First-principles data

| crystal | symmetry | system | functional | remark | result | experiment |
|---|---|---|---|---|---|---|
| trigonal Al2NbV3N2 | P3m1 | biaxially strained by +3% in the (11-20) plane | OFR2 | - | density of states N(E) averaged over approximately EF ± 0.2 eV 0.645 states/eV per atom | - |
| CaZnC2O6 | R-3 | - | PBEsol | - | frequency of the lowest Γ-point optical mode (negative values denote imaginary frequencies) 130.0 1/cm; mean clamped-ion dielectric constant 3.123; static refractive index n(0) averaged over directions 1.767; linear birefringence (e-ray index minus o-ray index) -0.223 | refractive index = 1.75 (minrecordite, at 589 nm, in the basal plane) |
| rhombohedral CuRhMg2O6 | R3 | uniaxial [11-20] strain of +3%, laterally clamped | SevenNet-l3i5 (machine-learned potential) | - | strain energy Es 6.411 meV/atom; uniaxial tensile stress (negative in compression) 6.480 GPa | - |
| cubic MnF3 | Pm-3m | antiferromagnetic order between adjacent (111) planes | PBEsol | - | magnetization M 0.00 μB per atom | - |
| antiperovskite InLa3N | - | biaxially strained by +3% in the (001) plane | AM05 | - | frequency of the lowest Γ-point optical mode (negative values denote imaginary frequencies) 82.03 1/cm | - |
| cubic BiScCa2O6 | Fm-3m | - | HSE06 | - | ΔHf -2.36 eV/atom | - |
| trigonal SnGeS3 | P-31m | - | HSE06 | - | calculated bandgap 0.00 eV | SnGeS3 (P21/c): band gap = 2.23 eV |
| C8H18N2Te4 | C2/m | - | r2SCAN+D3(BJ) | - | density ρ 2.390 g/cm^3; average nearest-neighbour interatomic distance 1.229 Å; unit cell dimension a 17.19 Å; cell parameter along the b axis 7.196 Å; c-axis length 7.425 Å; lattice angle β of the conventional cell 99.08 degrees | - |
| triclinic C18H8B2N4O4 | P-1 | at 1 GPa | HSEsol | - | calculated bandgap 0.99 eV | - |
| orthorhombic ZrUCsTe5 | Pmma | applied [001]–[010] shear of +2.25% | HSE06 | - | calculated bandgap 0.00 eV | - |
| monoclinic MnHf2S4 | C2/m | - | r²SCAN | - | ΔHf -1.59 eV/atom | - |
| Hf4SnS6Se4 | P3m1 | at 0.5 GPa | rev-vdW-DF2 | - | V/N 23.0 Å^3/atom | - |
| W3Si4 | I4/mmm | - | r²SCAN | - | ΔHf -0.27 eV/atom | - |
| BaSrSc4O8 | P-31m | - | SG4 | - | second-order elastic constant C33 110.8 GPa; second-order elastic constant C44 33.56 GPa; νH 0.411 | - |
| Ti2RuGe2 | P4/mbm | - | BEEF-vdW | - | density of states N(E) averaged over approximately EF ± 0.2 eV 0.696 states/eV per atom | - |
| rhombohedral CsLaSeTe | R3m | - | BLYP | - | Debye characteristic temperature from elastic data 163.5 K | - |
| trigonal NbHfCGe | P-3m1 | biaxially strained by -2.4% in the (11-20) plane | PET-OMat-S (machine-learned potential) | - | strain energy Es 20.50 meV/atom; mean in-plane stress σ∥ (positive = tensile) -9.136 GPa | - |
| tetragonal AlCd4Hf5 | P4/mmm | biaxially strained by +0.5% in the (001) plane | HISS | - | V/N 20.6 Å^3/atom | - |
| tetragonal GaAg2Au2 | P4/mbm | - | TASK | - | spectral reflectance at 589 nm 82.91 %; real part of the complex refractive index at 589 nm 0.926; optical constant k at λ = 589 nm 4.239; real part of the complex refractive index at 193 nm 1.118; optical constant k at λ = 193 nm 1.420 | - |
| Ni2AgCuIn2 | P3m1 | - | PBEsol | - | calculated bandgap 0.00 eV | - |
| rhombohedral GaCrB2O6 | R-3 | ε_[0001] = +0.75%, uniaxial | AK13 | doubtful | orientationally averaged effective hole mass (harmonic average) 3.420 m₀ | - |
| wurtzite BP | - | - | PBE0-1/3 | - | calculated bandgap 2.88 eV | BP (phase not stated): band gap = 2.1 eV (indirect, approximate) |
| trigonal In3Cu2Ni | P3m1 | - | BLYP | doubtful: it includes the strain energy of another functional's geometry | ΔHf 0.33 eV/atom | - |
| tetragonal Al4Co5Ti | P4/mmm | ε_[110] = +2%, uniaxial | SevenNet-l3i5 (machine-learned potential) | - | strain energy Es 2.894 meV/atom; uniaxial tensile stress (negative in compression) 3.874 GPa | - |
| cubic Ag7Ni | Fm-3m | - | vdW-DF2 | - | density of states N(E) averaged over approximately EF ± 0.4 eV 0.348 states/eV per atom | - |
| trigonal PdRhSrO6 | P312 | - | HSE06 | - | magnetization M 0.33 μB per atom | - |
| tetragonal Cu4W | I4/m | constrained to the WNi4 lattice | r²SCAN | - | average nearest-neighbour interatomic distance 2.491 Å; average distance from the Cu site to its 12 nearest neighbors 2.521 Å | - |
| orthorhombic Ir3FeHf2 | Cmmm | ε_[001] = +0.75%, uniaxial | SevenNet-l3i5 (machine-learned potential) | - | V/N 16.2 Å^3/atom | - |
| tetragonal ZnPd3Y2Si4 | P-4m2 | biaxially strained by -2% in the (001) plane | HSE06 | - | V/N 16.9 Å^3/atom | - |
| orthorhombic Ga3Zr2 | Cmcm | - | vdW-DF3-opt1 | - | density of states N(E) averaged over approximately EF ± 0.2 eV 0.465 states/eV per atom | - |
| tetragonal Li2CsCl3 | P-4m2 | constrained to the CsLi2Br3 lattice | r²SCAN | - | second-order elastic constant C33 16.97 GPa; second-order elastic constant C44 7.03 GPa; νH 0.197; longitudinal sound speed in the polycrystalline material 2.844 km s⁻¹; vt (polycrystal) 1.747 km s⁻¹; Debye characteristic temperature from elastic data 184.7 K | - |
| hexagonal Ag2Lu | P6/mmm | - | PBEsol | - | B0 84 GPa | - |